Calculated properties

[HISS] CoMo3 in Immm, -0.5% axial strain in the [001] direction: net magnetization = 0.6 μB/atom
[GGA-PBEsol] Cr2IrAu5 in I4/mmm: net magnetization = 1.0 μB/atom
[HSEsol] L12 Ni3Ga: net magnetization = 0.3 μB/atom [measured: Ni3Ga (Pm-3m): saturation moment per atom = 0.122 μB (doped with 1 at.% Fe; printed per Fe atom, magnetization)]
[HSE06 hybrid DFT] L12 Ni3Co: net magnetization = 1.1 μB/atom [measured: Ni3Co (Fm-3m): saturation moment per atom = 0.9 μB (extrapolated to 0 K and infinite field, magnetic induction)]
[r2SCAN meta-GGA] ScMnRhPt in F-43m: net magnetization = 1.2 μB/atom
[optPBE-vdW] LaIrCo2 in C2/m: net magnetization = 0.5 μB/atom
[AM05] Mn4Al3GaGe4 in I4mm: net magnetization = 0.5 μB/atom
[r²SCAN+SOC] MgRhF6 in R-3: net magnetization = 0.1 μB/atom
[GGA-PBEsol] TiIrCoAl in F-43m, under an applied pressure of 12 GPa: net magnetization = 0.2 μB/atom
[PBEsol+SOC] CsVS2 in C2/c, in the CsVSe2 lattice: net magnetization = 0.2 μB/atom
[vdW-DF] Ag2CoSnS4 in I-42m, (100) plane strained biaxially by +1.6%, remaining dimensions unchanged: net magnetization = 0.0 μB/atom
[HSE06 hybrid DFT] FeBi2 in I4/mcm: net magnetization = 1.0 μB/atom
[AM05+SOC] PtCo2Pd in P4mm: net magnetization = 1.0 μB/atom
[rVV10] Cu2MoBr6 in R-3, (0001) plane strained biaxially by +2.4%, remaining dimensions unchanged: net magnetization = 0.2 μB/atom
[HSE06 hybrid DFT] PdNiBr6 in R-3 (remark: not the ground state): net magnetization = 0.2 μB/atom
[r²SCAN+D3(BJ)] VSn2S5Se in P3m1, in the ZrSn2S5Se lattice: net magnetization = 0.1 μB/atom
[HSE06 hybrid DFT] MnAlF5 in Immm, +0.8% biaxial strain in the (100) plane: net magnetization = 0.7 μB/atom
[SOGGA11] TiCo2Ge in I4/mmm: net magnetization = 0.5 μB/atom [measured: TiCo2Ge (Fm-3m): saturation moment per atom = 0.5 μB (low temperature compared to Tc, SQUID magnetometry)]
[vdW-DF-C09] CuNiGe3O8 in Cm, -2.25% biaxial strain in the (100) plane: net magnetization = 0.1 μB/atom
[r2SCAN meta-GGA] MnCr2SnO6 in R3: net magnetization = 0.1 μB/atom
[r2SCAN meta-GGA] TiFeCoSi in I-4m2: net magnetization = 0.2 μB/atom [measured: TiFeCoSi (F-43m): saturation moment per atom = 0.3108 μB (magnetometry)]
[OFR2] BaCoSO in P21/m: net magnetization = 0.0 μB/atom
[r²SCAN+SOC] Ti3PdAg2 in P4/mmm: net magnetization = 0.5 μB/atom
[HSE06 hybrid DFT] SrIr2O6 in P-31m, +3.6% shear, axes [11-20] and [1-100]: net magnetization = 0.0 μB/atom